Computed values

MgZnPbSnS₄ [P2/m]; HSE; calculated smallest direct gap 0.753 eV
AgAlS₂ [P3m1], -0.5% biaxial strain in the (10-10) plane; HSE; calculated smallest direct gap 2.992 eV; strain energy 0.489 meV per atom; mean biaxial stress (tension positive) -0.858 GPa [experimental value: unstrained AgAlS2 (I-42d): band gap = 3.13 eV (single crystal, room-temperature gap)]
CdGePAs [R3m]; GGA-PBEsol; formation energy 0.01 eV atom⁻¹
RbNaBe₂P₂ [P4mm]; GGA-PBEsol; VRH shear modulus G 18.22 GPa; modulus of elasticity (Hill average) 44.86 GPa; c11 105.5 GPa; c12 13.08 GPa; c13 11.79 GPa
Ga₂AlAsSb₂ [P3m1]; r²SCAN; average volume per atom 27.0 A^3/atom
BeMg₃TeS₃ [R3m]; HSE12; calculated band-gap energy 3.05 eV
2H-YCuO₂, +2.4% shear strain between [11-20] and [1-100]; GGA-PBEsol; calculated band-gap energy 2.58 eV [experimental value: unstrained YCuO2 (phase not stated): optical gap = 3.5 eV]
TaWMo₂S₈ [P3m1], +1% biaxial strain in the (0001) plane; r2SCAN+D3(BJ); lowest zone-center optical phonon frequency (negative if imaginary) 17.86 cm^-1